- K2NaFeF6 (Fm-3m): r²SCAN density 3.16 g/cm³, energy above competing phases -35 meV/atom, cohesive energy 4.23 eV/atom
- Cs2TlP7 (Cm), (100) surface: r²SCAN+rVV10 surface energy 0.3 J/m²
- SiO2(100) slab (C2/m): r²SCAN ionization energy 9.1 eV; vs expt.: SiO2 (amorphous): ionisation energy 9.4 eV
- Ta9Os8AuSn3Sb6(10-10) slab (P31m): r²SCAN surface energy 2.2 J/m²
- Zr3O4S2 (I4/mmm), temperature: 300: Boltzmann equation in PET-MAD, on a structure that the potential relaxed and DFT didn't mean lattice thermal conductivity at 300 K by the Boltzmann equation in a learned potential 9.95 W/(m K), lattice thermal conductivity in its best direction at 300 K by the Boltzmann equation in a learned potential 12.21 W/(m K), lattice thermal conductivity in its worst direction at 300 K by the Boltzmann equation in a learned potential 5.42 W/(m K), ratio of the best direction's lattice thermal conductivity to the worst's at 300 K by the Boltzmann equation in a learned potential 2.25, mean lattice thermal conductivity with one isotope of each element at 300 K by the Boltzmann equation in a learned potential 10.09 W/(m K), mean width of the phonons, as a share of their frequency, at 300 K by the Boltzmann equation in a learned potential 1.97 %
- CuInTe2 (I-42d): r²SCAN+rVV10 shear modulus 22 GPa, Young's modulus 57 GPa; vs expt.: Young's modulus 64 GPa (chalcopyrite, ultrasound)
- Ti2GaC MAX phase (P63/mmc), (20-21) surface: r²SCAN surface energy 2.1 J/m²
- Pd3Pb2Sb(10-13) slab (P6_3/mmc): GGA-PBEsol surface energy 0.7 J/m²
- Fe2Ga3N5 (Imm2), temperature: 300: r²SCAN (remark: without scattering by spins) lattice thermal conductivity in its best direction at 300 K by the Boltzmann equation in r2SCAN 121.75 W/(m K), mean lattice thermal conductivity with one isotope of each element at 300 K by the Boltzmann equation in r2SCAN 109.85 W/(m K), lattice thermal conductivity along a at 300 K by the Boltzmann equation in r2SCAN 121.75 W/(m K), lattice thermal conductivity along b at 300 K by the Boltzmann equation in r2SCAN 77.98 W/(m K), lattice thermal conductivity along c at 300 K by the Boltzmann equation in r2SCAN 104.24 W/(m K)
- 2H-LiTaSe2 (P63/mmc): r²SCAN+rVV10, at 300 K with vibrations volume at 300 K with vibrations by r2SCAN 18.02 Å³ per atom
- InVO4-I: r²SCAN bulk modulus 131 GPa; vs expt.: InVO4 (CrVO4-type, Cmcm): bulk modulus 69 GPa
- Ag2Bi4O7 (Cc): optB86b-vdW computed least direct gap 1.22 eV
- Hf2In8C (R-3m): r²SCAN density 8.44 g/cm³, cohesive energy 3.86 eV/atom, states at Fermi level 0.38 per eV per atom
- V2Mo2O11 (C2/m): r²SCAN+U volume 14 Å³ per atom
- chalcopyrite ZnSnN2 (I-42d), temperature: 300, grain: 20: r²SCAN lattice thermal conductivity along c at 300 K by the Boltzmann equation in r2SCAN 51.86 W/(m K)
- BOF (Pca2_1), gap: G0W0, wavelength: 308, thickness: 500: r²SCAN computed Kane energy of the transition across the least direct gap 0.18 eV
- Ge2SeS (R3m): rev-vdW-DF2 volume 22 Å³ per atom
- Nb2BSe (P6_3/mmc): GGA-PBEsol shear modulus 115 GPa, Young's modulus 286 GPa
- Re2OsB6 (P63/mmc): GGA-PBEsol resistivity at 300 K of a square wire 8 nm wide 9.7 μΩ cm
- LaFeF6 (R-3): r²SCAN+U formation energy -3.5 eV per atom
- Mg3TiSn2N6 (Pmc21): r²SCAN bulk modulus 139 GPa
- Cs3LiZnSe2I2 (I-4m2): r²SCAN magnetic moment 0.0 μB per atom
- CaMgN (R-3m): r²SCAN magnetic moment 0.0 μB per atom
- EuFe4P12 (Im-3): r²SCAN largest atomic moment 6.61 μB, magnetisation 0.26 T, size of the spin polarisation at Fermi level 84 %
- PF3 (Cm): HSE computed band gap 7.3 eV
- Au2Zn3(100) slab (Fdd2): r²SCAN+rVV10 surface energy 1.1 J/m²
- KBa5Hf5NbO18 (Pmmm): r²SCAN bulk modulus 171 GPa
- Ti2VMoC4(20-21) slab (P6_3/mmc): r²SCAN surface energy 2.7 J/m²
- Bi2Ge2O7 (P2_1/c): HSE computed least direct gap 4.86 eV
- Pb3BiAuS5 (Cm): r²SCAN with spin-orbit coupling band gap with spin-orbit coupling in r2SCAN 0.51 eV
- La2PdO4 (Cmce): r²SCAN volume 15 Å³ per atom; vs expt.: La2PdO4 (I4/mmm): volume 14.82 Å³/atom (diffraction)
- Zr(SeO3)2 (P21/c): r²SCAN+rVV10 bulk modulus 49 GPa